PBE run on F5Li4Na (space group I4/mmm, #139) finished: computed band gap = 7.97 eV
optB88-vdW run on Cu2CdSnO4 (space group P4mm) (remark: doubtful) finished: magnetic moment = 0.00 μB/atom
PBE run on zinc-blende magnesium telluride finished: Poisson's ratio (Hill average) = 0.337, longitudinal speed of sound in a polycrystal = 3.725 km/s, transverse speed of sound in a polycrystal = 1.848 km/s, elastic Debye temperature = 189.8 K
HSE06 run on SrFe2HfO6 (space group P4/mmm) finished: magnetic moment = 1.00 μB/atom
GFN1-xTB (tight binding) run on Al4AsP3 (space group P-43m, #215) finished: bulk modulus = 70 GPa
revPBE+D3(BJ) run on AlGaP2 (space group R3m, #160), at 1.5 GPa finished: hole mass (harmonic mean over directions) = 0.282 m_e
PBEsol run on Cu2InO4Sc (space group C2/m, #12), -2.25% biaxial strain in the (001) plane finished: volume = 12.9 Å³/atom
r2SCAN run on D022 titanium trialuminide finished: volume = 15.7 Å³/atom
PBEsol run on β-MoSi2 (space group P6222), +2.4% biaxial strain in the (0001) plane finished: lattice constant a = 4.690 Å, lattice constant c = 6.486 Å, density = 6.134 g/cm³, mean distance to the nearest neighbour = 2.545 Å, shortest distance from Si to its first shell of neighbours = 2.539 Å, longest distance from Si to its first shell of neighbours = 2.730 Å [experiment: unstrained MoSi2 (P6222): a = 4.602, c = 6.57 Å (powder XRD); unstrained MoSi2 (β, CrSi2 type, P6222): density = 6.32 g/cm³]
HSE06@PBE run on Zr3Si3N8 (space group C2), at 12 GPa finished: computed smallest direct gap = 2.796 eV
PBE run on NbO8V3 (space group Cm, #8), spins ferromagnetic (remark: doubtful: it includes the strain energy of another functional's geometry) finished: formation energy = -2.42 eV/atom
PBE run on Cs2MnS2 (space group Ibam, #72), +1% uniaxial strain along [001] finished: largest spin moment on one atom = 4.091 μB, energy relative to the unstrained cell = 0.408 meV/atom, uniaxial stress, positive in tension = 0.380 GPa